Calculated properties

WMo2O7 (Pc)
functional: r2SCAN+rVV10
crystallographic density Dx: 7.05 g/cm3
decomposition energy (negative if stable): 23 meV per atom
energy of cohesion: 6.24 eV atom⁻¹
Fermi-level density of states: 0.15 per eV per atom

Pb2Ta2O7 (Ima2)
functional: r²SCAN
total magnetic moment per atom: 0.00 μB per atom

FeTiB2O6 (P-1)
functional: r2SCAN+U
E_f: -2.59 eV atom⁻¹

NiIr2O5 (Pnnm)
functional: r2SCAN+U
remark: the magnetic order is undecided
largest atomic magnetic moment: 1.66 μB
saturation magnetisation μ_0M_s: 0.00 T
spin polarization ratio at the Fermi energy (absolute value): 0.00 %
E(lowest non-FM order) − E(FM): -2 meV per magnetic atom

CrWO4 (Cmmm)
functional: r2SCAN+U
largest atomic magnetic moment: 2.47 μB
saturation magnetisation μ_0M_s: 0.73 T
E(lowest non-FM order) − E(FM): 12 meV per magnetic atom

In3C2F (P-1)
functional: r²SCAN
total magnetic moment per atom: 0.00 μB per atom

TeO3 (Cmcm)
functional: r2SCAN+rVV10
volume per atom: 12.7 Å³/atom
experiment: TeO3 (R-3c): volume 11.35 Å³/atom (diffraction)

Mn2Co5Sb (Amm2)
functional: r²SCAN
volume per atom: 12.6 Å³/atom

ZnP4 (P21/c)
functional: LAK
B0: 57 GPa

LiMn2Pd3 (P4/nmm)
functional: r²SCAN
total magnetic moment per atom: 0.01 μB per atom

SrAgNbO4 (Cmme)
functional: r²SCAN
total magnetic moment per atom: 0.00 μB per atom

MoBe3 (Pm-3m)
functional: r²SCAN
computed band gap: 0.00 eV

Ga2GeO5 (Pnnm)
functional: HSE
computed band gap: 4.48 eV

Sr3Ti2VN6 (P4/nmm)
functional: r²SCAN
shear modulus: 51 GPa
Young's modulus of elasticity: 137 GPa

Na2Be2Ni7ScAl12O36 (Pm)
functional: r²SCAN
B0: 198 GPa

SrY2Te4 (C2/m)
functional: r2SCAN+rVV10
E_f: -1.78 eV atom⁻¹

Mg3Si4(BF4)6F16 (C2)
functional: r²SCAN
E_f: -3.32 eV atom⁻¹

FeMoO3 (P-1)
functional: r2SCAN+U
stabilization energy of the most stable spin configuration found, collinear or not, relative to the trial's own configuration: 0.0 meV per magnetic atom
energy gain of noncollinear order at fixed geometry: 0.0 meV per magnetic atom
energy gain of noncollinear order over the lowest collinear state: 0.0 meV per magnetic atom
E(lowest coplanar or collinear) − E(noncoplanar): 0.0 meV per magnetic atom
energy of the FM state above the lowest magnetic order (collinear or noncollinear): 72 meV per magnetic atom
magnetization allowing for noncollinear spins: 0.00 T

Rh3SbTe5 (Pnma)
functional: r2SCAN+rVV10
crystallographic density Dx: 8.31 g/cm3
decomposition energy (negative if stable): 15 meV per atom
energy of cohesion: 4.14 eV atom⁻¹
Fermi-level density of states: 0.33 per eV per atom

Nb6BeSn (Pm-3), (210) slab
functional: r²SCAN
WF: 4.41 eV

antifluorite Mg2Ge (Fm-3m)
functional: r²SCAN
total magnetic moment per atom: 0.00 μB per atom

Sr4CoPd3 (Amm2)
functional: r²SCAN
crystallographic density Dx: 5.45 g/cm3
decomposition energy (negative if stable): 131 meV per atom
energy of cohesion: 3.38 eV atom⁻¹
Fermi-level density of states: 0.34 per eV per atom

ThMgFe8B2 (P6/mmm)
functional: r²SCAN
volume per atom: 13.1 Å³/atom

Mn6CoGe (Amm2), (001) slab
functional: r²SCAN
surface energy: 1.50 J/m²